First-principles data

Crystal; Space group; Case; Functional; Remark; Result; measured
Hf5Al11; P4mm; Ni substituting for Al (site 2 of 7), 1 in 22; SevenNet-l3i5 (machine-learned potential); -; substitution energy E_sub -0.15 eV; -
Ti4CrCN4; C2/m, #12; -; DFT (r2SCAN); not the ground state; "spin polarization near EF 6.61 %; maximum local spin moment 2.386 Bohr magnetons"; -
Nb5S2; I4/mmm; neutral O interstitial, 35-atom cell; DFT (PBEsol); -; electronic DOS in a window of about ±0.4 eV centered on the Fermi energy 0.651 states/eV per atom; -
Fe4Pt3Pd2; C2/m, #12; -; MACE-MPA-0 (machine-learned potential); -; enthalpy of formation -0.16 eV per atom; -
ScCuOS; P4/nmm, #129; (100) face, 12.6 Å film; DFT (PBEsol); -; electron affinity 3.10 eV; -
MgBeCd4Zn2Te8; Cm, #8; -; DFT (PBEsol); -; "orientationally averaged effective hole mass (harmonic average) 0.242 mₑ; mixing enthalpy with respect to P3m1 MgCd2ZnTe4 and P3m1 BeCd2ZnTe4 -4.504 meV/atom"; -
Ag8SbAsP; C2, #5; -; hybrid DFT (HSE06); doubtful: it includes the strain energy of another functional's geometry; mixing enthalpy with respect to C2/m Ag8SbP2 and C2/m Ag8SbAs2 2.715 meV/atom; -
Ti2S3; P-31c; -; hybrid DFT (HSE06); -; electronic DOS in a window of about ±0.4 eV centered on the Fermi energy 0.391 states/eV per atom; -
TiTa4Mn5; P4/mmm, #123; (110) face, 8.5 Å film; DFT (r2SCAN); doubtful; "electronic DOS in a window of about ±0.2 eV centered on the Fermi energy 0.625 states/eV per atom; spin polarization near EF -46.31 %; maximum local spin moment 3.160 Bohr magnetons"; -
Y4Ag4SeS3Te4; Pm, #6; -; MACE-MPA-0 (machine-learned potential); -; "GH 17.43 GPa; Young's modulus E in the Hill approximation 47.25 GPa; max. Γ phonon freq. (computed cell) 267.4 cm-1; mixing enthalpy with respect to R-3m YAgSeTe and R-3m YAgSTe 1.827 meV/atom; Poisson's ratio from the Hill-averaged bulk and shear moduli 0.355; polycrystalline longitudinal sound velocity 3.675 km/s"; -
In2GaAs3; P21, #4; -; AM05; doubtful: the k-points may have missed a band edge, or a crossing of bands; calculated HOMO-LUMO gap 0.086 eV; -
W2RuCuAl4; Pmm2, #25; neutral Al vacancy defect (VAl) (next to 6 Al, 2 Ru and 4 W), 32-atom cell, from the pure elements; PET-OMat-S (machine-learned potential); doubtful: the cell isn't fully relaxed; defect formation enthalpy ΔHf 2.36 eV; -
FrNbF6; R-3; (11-20) surface, 8.1 Å film; HSEsol; -; calculated bandgap energy 7.59 eV; -
ScRu2P2; I4/mmm, #139; (100) face, 4.0 Å film; DFT (r2SCAN); -; E_surf 2.02 J/m2; -
PtCuAl; -; film, in (110) orientation,, about 8 Å thick; DFT (r2SCAN); -; electronic DOS in a window of about ±0.2 eV centered on the Fermi energy 0.374 states/eV per atom; -
In4NP3; Pmm2, #25; -; CAM-B3LYP; -; "calculated largest eigenvalue gap in the neighborhood of the Fermi level 2.486 eV; calculated HOMO-LUMO gap 2.486 eV"; -
Sc5Co; C2/m; (100) surface, 20.3 Å film; HSEsol; -; electronic DOS in a window of about ±0.2 eV centered on the Fermi energy 0.882 states/eV per atom; -
B-Nb2O5; C2/c; -; hybrid DFT (HSE06); -; "unit-cell parameter a 12.74 angstrom; unit-cell edge length b 4.890 angstrom; cell parameter along the c axis 5.577 angstrom; conventional unit cell angle β 104.1 deg"; a = 12.73 Å (crystal structure determination, on the paper's own axes)
Hf2CoAl8; P4/mmm; neutral Al vacancy (site 2 of 3), 33-atom cell, from the pure elements; DFT (r2SCAN); -; defect formation enthalpy ΔHf 1.55 eV; -
FePbO3; R-3; sheet, 1 layer; rev-vdW-DF2; doubtful; electron work function 3.63 eV; -
HfAu5; C2/m; (100) surface, 4.4 Å film; BEEF-vdW; -; electron work function 4.97 eV; -
strontium zinc oxide; R-3m, #166; (11-20) face, 5.7 Å film; DFT (LDA); -; electron affinity 2.65 eV; -
Mg3ZnCd2Se3Te3; Cm, #8; -; DFT (PBEsol); -; me* 0.12 mₑ; -
CoRu3Ag6Cu6; Pm, #6; -; HSE12; -; calculated bandgap energy 0.00 eV; -